Computed values

We ran GGA-PBEsol on tetragonal KNaMg2As2 (P4mm) and found that its theoretical band gap is 0.96 eV.

We ran GGA-PBEsol on monoclinic Au2AgIn (C2/m) (remark: without LO-TO splitting) and found that its highest zone-center phonon frequency is 145 cm⁻¹.

We ran DD-r²SCANH on alpha-zinc diphosphide (P43212) (+3% shear strain between [001] and [100]) and found that its theoretical smallest direct gap is 2.355 eV. As measured, unstrained ZnP2 (P41212) has a smallest direct gap of 2.46 eV (optical spectra).

When tetragonal CdHgZn2S4 (I-4) is calculated with r²SCAN+D3(BJ), the hole mass (harmonic mean over directions) is 0.390 m_e.

When LaZnN (P42/mmc) (on the lattice of LaNiN) is calculated with GGA-PBEsol, the resistivity times mean free path, ρλ (along c) is 16.65 10⁻¹⁶ Ω m².

When CaMgRh2N2 (Fmmm) is calculated with r²SCAN, the density of states within about 0.4 eV of the Fermi level is 0.390 states/eV per atom.

We ran PBEsol+D3(BJ) on orthorhombic CsCaBr2Cl (Cmmm) and found that its energy of mixing from CsCaCl3 and CsCaBr3 in the P4/mbm structure is -0.907 meV/atom.

When monoclinic MgZn5S2Se2Te2 (C2) is calculated with mBEEF, the hole mass (harmonic mean over directions) is 0.356 m_e.

We ran PET-MAD-S 1.6 (machine-learned potential) on tetragonal ScAuAg (I4mm) (+2% uniaxial strain along [110], other dimensions held) (remark: without LO-TO splitting) and found that its highest zone-center phonon frequency is 213 cm⁻¹.

When Mn2B (I4/mcm) (+2% biaxial strain in the (100) plane) is calculated with HSE, the lowest optical phonon at the zone centre (negative if imaginary) is -139.8 cm⁻¹.

We ran r²SCAN+D3(BJ) on triclinic Bi2In2SO5 (P1) and found that its hole mass (harmonic mean over directions) is 1.129 m_e.

When tetragonal Tl2LiIrCl6 (I4/m) is calculated with HSE, the lowest optical phonon at the zone centre (negative if imaginary) is -102.5 cm⁻¹.

We ran MACE-MPA-0 (machine-learned potential) on K2SrCd2S4 (C2/m) and found that its shear modulus (Hill average) is 10.02 GPa, its Young's modulus (Hill average) is 26.04 GPa, its Poisson's ratio (Hill average) is 0.299, its longitudinal speed of sound in a polycrystal is 3.234 km/s, its transverse speed of sound in a polycrystal is 1.732 km/s and its elastic Debye temperature is 188.2 K.

We ran SevenNet-0 (machine-learned potential) on Ti3C2Ta (P63/mmc) and found that its volume is 13.1 Å³ per atom.

We ran HSE on α-germanium telluride (+0.5% uniaxial strain along [1-100]) and found that its mean transverse strain is -0.158 %.

When tetragonal CsCdAs (P4/nmm) is calculated with GGA-PBEsol, the formation energy is -0.43 eV per atom.

We ran r²SCAN50 on rhombohedral GeSiC2 (R3m) (at 20 GPa) and found that its theoretical smallest direct gap is 5.392 eV.

When orthorhombic Hf2NbTiN2 (Amm2) is calculated with GGA-PBEsol, the formation energy is -1.29 eV per atom.

We ran rev-vdW-DF2 on monoclinic Sn3GeS4 (Pm) (on the lattice of Sn3GeSe4) and found that its theoretical band gap is 1.35 eV. When Ge0.25Sn0.75S (Pnma) is measured, the band gap is 1.27 eV (nanostructure, diffuse reflectance).

When rhombohedral LiSbTe2 (R-3m) is calculated with GGA-PBEsol, the elastic constant C33 is 50.29 GPa, the elastic constant C44 is 22.72 GPa, the Poisson's ratio (Hill average) is 0.243, the longitudinal speed of sound in a polycrystal is 3.334 km/s, the transverse speed of sound in a polycrystal is 1.943 km/s and the elastic Debye temperature is 213.1 K.

We ran GGA-PBEsol on orthorhombic LuTaO4 (lutetium tantalate) (Cmc21) and found that its hole mass (harmonic mean over directions) is 1.846 m_e, its shear modulus (Hill average) is 66.12 GPa, its Young's modulus (Hill average) is 164.5 GPa, its Poisson's ratio (Hill average) is 0.244 and its longitudinal speed of sound in a polycrystal is 4.673 km/s.

When CaAl2Te2Se2 (Pnc2) (on the lattice of SrAl2Te2Se2) is calculated with r²SCAN (remark: without LO-TO splitting), the highest zone-center phonon frequency is 407 cm⁻¹.

We ran HSE on ZrNiCuSi2 (I-4m2) and found that its density of states within about 0.2 eV of the Fermi level is 0.194 states/eV per atom.

We ran r²SCAN+D3(BJ)-ATM on monoclinic RuAsSe (P21/c) and found that its theoretical smallest direct gap is 1.063 eV.